DFT results

Q: What does r2SCAN give for Bi2O2Se (I4/mmm) (at 5 GPa)?
A: The calculated band gap Eg is 0.97 eV.

Task: estimate the HSE06 result for hexagonal Hf2SnN (P63/mmc, hexagonal) (on the lattice of Hf2GeN).
Answer: calculated band gap Eg 0.00 eV

Task: estimate the HSE06 result for FeSi2 (Fm-3m).
Answer: calculated band gap Eg 0.00 eV
Experiment gives FeSi2 (β, orthorhombic, Cmce) a band gap of 0.87 eV (298 K, direct).

Q: What does vdW-DF-C09 give for La3PSe2 (C2/m)?
A: The calculated band gap Eg is 0.00 eV.

Task: estimate the HSE06 result for ScAgCuIn (F-43m) (+1% biaxial strain in the (001) plane).
Answer: calculated band gap Eg 0.00 eV

Q: What does DD-r2SCANH give for BSi2P (I-42d)?
A: The calculated band gap Eg is 0.99 eV.

Q: What does GW (G0W0@r2SCAN) give for hcp argon (P63/mmc, hexagonal) (at 8 GPa)?
A: The calculated band gap Eg is 13.65 eV.
In the lab, Ar (Fm-3m) at ambient pressure shows an optical gap of 12.06 eV (n=1 exciton in vacuum-ultraviolet absorption).

Task: estimate the r2SCAN result for tetragonal Au5GeSb (P4/mmm, tetragonal).
Answer: calculated band gap Eg 0.00 eV

Q: What does GLLB-SC give for cubic Ga3AlP4 (P-43m, cubic)?
A: The calculated band gap Eg is 2.60 eV.

Task: estimate the HSEsol result for orthorhombic Zn3Cd2In2S8 (F222, orthorhombic).
Answer: calculated band gap Eg 2.32 eV

Q: What does HSE06 give for orthorhombic Ag2CuAl (Imm2, orthorhombic)?
A: The calculated band gap Eg is 0.00 eV.

Task: estimate the HSE06 result for tetragonal CdPdAu6 (I4/mmm, tetragonal) (at 4 GPa).
Answer: calculated band gap Eg 0.00 eV

Q: What does PBEsol give for orthorhombic PtRh3 (Pmm2, orthorhombic)?
A: The calculated band gap Eg is 0.00 eV.

Q: What does HSE06 give for trigonal Mg2Hg2S3Se (P3m1, trigonal) (on the lattice of Mg2Cd2S3Se)?
A: The calculated band gap Eg is 1.18 eV.

Task: estimate the HSE06 result for triclinic AgAlSnTeS3 (P1, triclinic).
Answer: calculated band gap Eg 2.18 eV

Q: What does PBEsol+D3(BJ) give for cubic barium hexafluorostannate (Fm-3m, cubic)?
A: The calculated band gap Eg is 5.88 eV.